When cubic Rb2PdH6 (rubidium palladium hydride) in #225 (-1.6% uniaxial strain along [110]) is calculated with DFT (r2SCAN), the min. optical phonon freq. at Γ (imag. as negative) is 76.52 cm-1, the direction-averaged optical dielectric constant is 2.668 and the zero-frequency electronic refractive index (directional average) is 1.633.

When hexagonal VHfS4 (vanadium hafnium sulfide) in #187 (on the lattice of WHfS4) is calculated with rVV10, the min. optical phonon freq. at Γ (imag. as negative) is 20.15 cm-1.

We ran SevenNet-0+D3(BJ) (machine-learned potential) on monoclinic Pb2CaMoO6 (lead calcium molybdenum oxide) in #12 (on the lattice of Ba2CaMoO6) and found that its min. optical phonon freq. at Γ (imag. as negative) is 20.00 cm-1.

We ran DFT (r2SCAN) on orthorhombic Pb4S3Se2Sn in #44 and found that its min. optical phonon freq. at Γ (imag. as negative) is -119.8 cm-1.

We ran PET-MAD-S 1.6 (machine-learned potential) on α-SSn in #62 (-2.25% uniaxial strain along [010]) and found that its min. optical phonon freq. at Γ (imag. as negative) is 32.90 cm-1.

We ran r2SCAN+D3(BJ)-ATM on orthorhombic YInO3 (yttrium indium oxide) in #62 (at 6 GPa) and found that its min. optical phonon freq. at Γ (imag. as negative) is 27.09 cm-1, its direction-averaged optical dielectric constant is 4.190 and its zero-frequency electronic refractive index (directional average) is 2.047.

When monoclinic CsAgSn2O3 (cesium silver tin oxide) in #5 is calculated with DFT (PBEsol), the min. optical phonon freq. at Γ (imag. as negative) is 28.04 cm-1, the direction-averaged optical dielectric constant is 5.798 and the zero-frequency electronic refractive index (directional average) is 2.408.

We ran DFT (PBEsol) on chalcopyrite AlAs2Ga and found that its min. optical phonon freq. at Γ (imag. as negative) is 79.22 cm-1, its average κ_L at 300 K is 33.25 W m-1 K-1, its κ_lat ⊥ c at 300 K is 33.47 W m-1 K-1, its c-axis component of the lattice thermal conductivity tensor at 300 K is 32.80 W m-1 K-1 and its lattice thermal conductivity (κ_xx + κ_yy + κ_zz)/3 at 300 K with one isotope per element is 33.58 W m-1 K-1. As measured, Al0.5Ga0.5As (alloy, F-43m) has a thermal conductivity of 11 W/(m K) (alloy).

When tetragonal intermetallic Mg5InAl in #123 is calculated with DFT (PBEsol), the min. optical phonon freq. at Γ (imag. as negative) is 95.94 cm-1, the phonon-limited basal-plane resistivity at 300 K is 9.796 μΩ-cm, the ρ_ph(300 K) along c is 8.743 μΩ-cm, the total EPC strength λ is 0.365 and the electron MFP at 300 K is 13.75 nm.

We ran DFT (r2SCAN) on orthorhombic AlBa2GaSn2Zn4 in #38 and found that its min. optical phonon freq. at Γ (imag. as negative) is 43.65 cm-1.

When monoclinic S4Te3Y4 in #12 (+2.4% shear strain between [100] and [010]) is calculated with DFT (r2SCAN), the min. optical phonon freq. at Γ (imag. as negative) is 14.24 cm-1, the direction-averaged optical dielectric constant is 7.442 and the zero-frequency electronic refractive index (directional average) is 2.728.

When triclinic Hf2S3Se3Ti in #1 (at 4.5 GPa) is calculated with PET-OMAD-S+D3(BJ) (machine-learned potential), the min. optical phonon freq. at Γ (imag. as negative) is 73.60 cm-1.

We ran DFT (r2SCAN) on cubic Be4O7Se in #216 and found that its min. optical phonon freq. at Γ (imag. as negative) is 161.3 cm-1.

We ran MACE-MPA-0 (machine-learned potential) on tetragonal intermetallic PtAu2In in #123 and found that its min. optical phonon freq. at Γ (imag. as negative) is 60.84 cm-1.

When monoclinic NaGaAs (sodium gallium arsenide) in #12 (-3% biaxial strain in the (001) plane) is calculated with WC, the min. optical phonon freq. at Γ (imag. as negative) is 71.06 cm-1.

We ran PET-OMat-S (machine-learned potential) on Co2FeZn in P4/mmm and found that its min. optical phonon freq. at Γ (imag. as negative) is 91.93 cm-1.

When Ag2TeI6 in R-3 is calculated with optB88-vdW, the min. optical phonon freq. at Γ (imag. as negative) is 18.47 cm-1.

When tetragonal zircon BiO4V in #141 (+4.5% uniaxial strain along [001]) is calculated with DFT (PBEsol), the min. optical phonon freq. at Γ (imag. as negative) is 37.54 cm-1.

We ran hybrid DFT (HSE06) on C40 Ge2Ta (at 20 GPa) and found that its min. optical phonon freq. at Γ (imag. as negative) is 77.73 cm-1.

When orthorhombic CGeSi in #44 (+3% uniaxial strain along [100]) is calculated with DFT (r2SCAN), the min. optical phonon freq. at Γ (imag. as negative) is 137.1 cm-1.

We ran DFT (r2SCAN) on tetragonal Cl2Fe2OS2Sr2 in #139 (-2% uniaxial strain along [001]) and found that its min. optical phonon freq. at Γ (imag. as negative) is 62.53 cm-1.

We ran DFT (LDA) on AsCl2Br in P1 (at 8 GPa) and found that its min. optical phonon freq. at Γ (imag. as negative) is 69.23 cm-1.

We ran DFT (LDA) on orthorhombic Ge2Si5Sn in #25 (-2.4% biaxial strain in the (100) plane) and found that its min. optical phonon freq. at Γ (imag. as negative) is 64.77 cm-1.

When monoclinic In6NbSbTe4 in #12 is calculated with DFT (PBEsol), the min. optical phonon freq. at Γ (imag. as negative) is -118.9 cm-1.

We ran SevenNet-0 (machine-learned potential) on Ba2ScBiO6 in R-3 (+1% biaxial strain in the (0001) plane) and found that its min. optical phonon freq. at Γ (imag. as negative) is 38.12 cm-1.

We ran DFT (r2SCAN) on Mg4CdSe5 in R3m and found that its min. optical phonon freq. at Γ (imag. as negative) is 30.11 cm-1, its average κ_L at 300 K is 9.075 W m-1 K-1, its κ_lat ⊥ c at 300 K is 11.38 W m-1 K-1 and its lattice thermal conductivity (κ_xx + κ_yy + κ_zz)/3 at 300 K with one isotope per element is 9.642 W m-1 K-1.

We ran rVV10 on monoclinic C3IN in #11 (on the lattice of C3BrN) and found that its min. optical phonon freq. at Γ (imag. as negative) is 52.81 cm-1.

When CaCo2SiSb in I4mm (+2.4% biaxial strain in the (001) plane, other dimensions held) is calculated with hybrid DFT (HSE06), the min. optical phonon freq. at Γ (imag. as negative) is 160.3 cm-1.

We ran DFT (PBEsol) on AlO3Y perovskite (-2.4% biaxial strain in the (001) plane) and found that its min. optical phonon freq. at Γ (imag. as negative) is 130.4 cm-1, its direction-averaged optical dielectric constant is 4.184 and its zero-frequency electronic refractive index (directional average) is 2.046. Experimentally, unstrained AlO3Y (Pnma) has a refractive index of 1.938 (at 589 nm). Experimentally, unstrained AlO3Y (orthorhombic distorted perovskite (Pbnm), Pnma) has an electronic permittivity of 3.625 (single crystal, along b, 300 K, spectroscopic ellipsometry).

We ran DFT (r2SCAN) on hexagonal intermetallic Ta4Nb3 in #191 (-3.6% biaxial strain in the (0001) plane) and found that its min. optical phonon freq. at Γ (imag. as negative) is 94.13 cm-1.

When orthorhombic BNaO2 in #36 (+3% uniaxial strain along [010], other dimensions held) is calculated with DFT (PBEsol), the min. optical phonon freq. at Γ (imag. as negative) is 75.04 cm-1.

When tetragonal PbSnAs2 (lead tin arsenide) in #122 is calculated with DFT (r2SCAN) (remark: doubtful: it relaxed to a cell whose proportions differ from the given one's by over 8%), the min. optical phonon freq. at Γ (imag. as negative) is 41.39 cm-1.